DFT results

| Crystal | Space group | Method | Remark | Bulk modulus [GPa] | expt. |
|---|---|---|---|---|---|
| Hf12IrPt3 | Fm-3 | PET-MAD-S 1.6 (machine-learned potential) | - | 127 | - |
| MnTe2 | P-3m1 | DFT (LDA) | doubtful | 43 | MnTe2 (Pa-3): bulk modulus = 34.6 GPa (high-pressure neutron powder diffraction) |
| Ca2Pd3Sb2 | C2/m | DFT-PBEsol | - | 82 | - |
| TlCdF2Cl | P4mm | rVV10 | - | 42 | - |
| GeO2 | C2/m | rigid-ion Morse (force field) | - | 222 | GeO2 (rutile structure, P42/mnm): bulk modulus = 257.6 GPa (298 K, adiabatic) |
| VMoNi8 | P4/m | HISS | - | 250 | - |
| TaNb3Co8Ga4 | Pm-3m | MACE-MPA-0 (machine-learned potential) | - | 213 | - |
| LaCuAl3 | Fmm2 | MACE-MPA-0 (machine-learned potential) | - | 79 | - |